BaMn2Sb2 (I4/mmm): theory against experiment

Debye temperature
- lab: 202 K (tetragonal ThCr2Si2-type, calorimetric, heat capacity)
- lab: 207 K (tetragonal ThCr2Si2-type, calorimetric, PPMS calorimetry)
- calculated, HSEsol: 213 K
- calculated, PBE0: 204 K
- calculated, r2SCAN+rVV10: 212 K
- calculated, BEEF-vdW: 191 K
- calculated, DFT-PBE: 198 K
- calculated, DFT-r2SCAN: 203 K
- calculated, DFT-HSE06: 203 K
- calculated, DFT (LDA): 209 K
- calculated, vdW-DF2: 174 K
- calculated, rev-vdW-DF2: 203 K
- calculated, vdW-DF-cx: 209 K
- calculated, PBE+U: 185 K
- calculated, rVV10: 193 K
- calculated, DFT-PBEsol: 208 K